compound, space group, system, experiment, theory, remark, volume per atom [Å³ per atom]
HfZrO4 (HZO), "I41/a, no. 88", -, -, PET-OMat-S (machine-learned potential), -, 11.4
LiCH3O3, Pna21, at 2 GPa, -, PBE+D3(BJ), -, 8.8
Re4S5Se3, "Pm, no. 6", -3% biaxial strain parallel to (001), -, PBE+D3(BJ), -, 17.6
holmium iron carbide (Ho2FeC4), "Ibam, no. 72", -, -, PBE, -, 12.8
TmV6GaGe5, P-6m2, -, -, PBE, -, 15.6
A15 Nb3Sn, Pm-3n, -, volume 18.33 Å³/atom (diffraction), PBE, -, 18.8
indium gallium thallium antimonide (In2GaTlSb4), "Pm, no. 6", -, -, PBEsol, -, 33.5
Si2GeSn, "R3m, no. 160", -, -, PBE, -, 24.8
B2 LaMg, Pm-3m, -, volume 31.29 Å³/atom (diffraction), MACE-MPA-0 (machine-learned potential), -, 31.2
Ge (germanium), "P43212, no. 96", -, volume 20.45 Å³/atom (diffraction), CHGNet 0.3.0 (machine-learned potential), doubtful: it relaxed to a cell whose proportions differ from the given one's by over 8%, 20.9
Zr2Hf3C4N, "R3m, no. 160", -, -, PBEsol, -, 12.3
Rb2SiF6 (rubidium fluorosilicate), "Fm-3m, no. 225", +1% axial strain in the [111] direction, -, PET-MAD-S 1.6 (machine-learned potential), -, 16.6
Cd3SSeTe, "I4mm, no. 107", -, -, PBEsol, -, 23.4
AlB3N4, "Imm2, no. 44", under 4 GPa, -, PET-OMAD-S+D3(BJ) (machine-learned potential), -, 8.7
cesium rubidium chloride (Cs3RbCl4), "I4/mmm, no. 139", -, -, PBE, -, 36.0
TaC (tantalum monocarbide), "P63/mmc, no. 194", -, TaC (Fm-3m): volume 11.04 Å³/atom (diffraction), revPBE, -, 13.3
magnesium zinc oxide (MgZn2O3), "Cm, no. 8", -1% biaxial strain parallel to (010), -, MACE-MPA-0+D3(BJ) (machine-learned potential), -, 11.9
CrVO4-type PVO4, Cmcm, -1.5% biaxial strain in the (001) plane, unstrained PVO4 (Cmcm): volume 10.65 Å³/atom (diffraction), PET-OMat-S (machine-learned potential), -, 11.1
MnPTe3, "C2/m, no. 12", -, -, rev-vdW-DF2, -, 26.2
BaSrHfTiO6, Pmmm, -2% biaxial strain in the (100) plane, -, r2SCAN, -, 12.9
SiGe5N8, Pm, -, -, LDA, -, 11.6
MoSTe, "F-43m, no. 216", -, -, CHGNet 0.3.0 (machine-learned potential), -, 22.4
Rh2S3 (rhodium sesquisulfide), "R-3c, no. 167", under 6 GPa, Rh2S3 (Pbcn) at ambient pressure: volume 15.54 Å³/atom (diffraction), MACE-MPA-0 (machine-learned potential), -, 16.1
SiGe, "R3m, no. 160", -, -, PET-OMat-S (machine-learned potential), -, 22.0